{"formula": "bismuth aluminum fluoride BiAlF6", "sg": "R-3", "xc": "GAM", "direction-averaged optical dielectric constant": 2.439, "zero-frequency electronic refractive index (directional average)": 1.562, "signed birefringence (n_ε − n_ω)": 0.007}
{"formula": "Ti4N3", "sg": "R-3m", "xc": "PBEsol", "wavenumber of the lowest-lying optical phonon at the Brillouin zone centre (negative if imaginary) [cm⁻¹]": 91.44}
{"formula": "AuCuGa2Te4", "sg": "I-42m", "xc": "r2SCAN", "mean atomic volume [Å³ per atom]": 29}
{"formula": "Ta-V-Pd compound TaV2Pd2", "sg": "Fmmm", "xc": "r2SCAN", "ρ_calc [g/cm3]": 11.04, "⟨d_NN⟩ [Å]": 2.617, "average distance from Ta to its 14 nearest neighbors [Å]": 2.868, "average distance from V to its 14 nearest neighbors [Å]": 2.859}
{"formula": "ordered Sc0.75Al0.25N", "sg": "C2/m", "xc": "HSE06", "calculated direct band gap [eV]": 2.448}
{"formula": "Nb4WCN4", "sg": "P-6m2", "xc": "PET-OMat-S (machine-learned potential)", "bulk modulus B [GPa]": 310}
{"formula": "rhombohedral Sb2Te3", "sg": "R-3m", "case": "-1.6% uniaxial strain along [1-100]", "xc": "HSE06+D3(BJ)", "elastic strain energy [meV atom⁻¹]": 1.703, "applied uniaxial stress (σ > 0 for tension) [GPa]": -1.096}
{"formula": "Zr3Si3N8", "sg": "R-3m", "xc": "HSE06", "calculated direct band gap [eV]": 2.670}
{"formula": "ordered Ge0.25Si0.75", "sg": "Cc", "case": "-3% [100] uniaxial strain", "xc": "PBEsol", "DOS within ~0.2 eV of E_F [states/eV per atom]": 0.156, "elastic strain energy [meV atom⁻¹]": 7.862, "applied uniaxial stress (σ > 0 for tension) [GPa]": -4.523}
{"formula": "Y3Au2In", "sg": "P4/mmm", "case": "-1% biaxial strain in the (100) plane", "xc": "WC", "DOS within ~0.2 eV of E_F [states/eV per atom]": 0.666, "elastic strain energy [meV atom⁻¹]": 1.255, "mean in-plane normal stress in the tension-positive convention [GPa]": -0.927}
{"formula": "Sc-Ti-Pd compound ScTiPd2", "sg": "P4/mmm", "xc": "PBEsol", "DOS within ~0.2 eV of E_F [states/eV per atom]": 1.204, "Fermi-surface average of v_F [10⁵ m/s]": 3.307, "polarization-averaged intraband plasma energy [eV]": 5.313, "free-carrier plasma energy in the ab plane [eV]": 5.490, "unscreened plasma frequency along c [eV]": 4.940, "mean ρ_0 × λ over crystal directions [10⁻¹⁶ Ω m²]": 6.976}
{"formula": "tantalum niobium carbide Ta2Nb4C3", "sg": "P-3m1", "xc": "r2SCAN+SOC", "E_f [eV/atom]": -0.7}
{"formula": "SrSiF6 (strontium hexafluorosilicate)", "sg": "R-3", "xc": "r2SCAN+D3(BJ)-ATM", "E_f [eV/atom]": -3.8}
{"formula": "W-Rh-Al compound W2RhAl", "sg": "I4/mmm", "xc": "PBEsol", "mean atomic volume [Å³ per atom]": 15}
{"formula": "Mn-Ni compound MnNi7", "sg": "Fm-3m", "case": "-2.25% biaxial strain parallel to (001)", "xc": "r2SCAN+rVV10", "calculated band gap [eV]": 0.0}
{"formula": "rock-salt NbC", "sg": "Fm-3m", "xc": "PET-OMat-S (machine-learned potential)", "mean atomic volume [Å³ per atom]": 11, "expt.": "volume 11.16 Å³/atom (diffraction)"}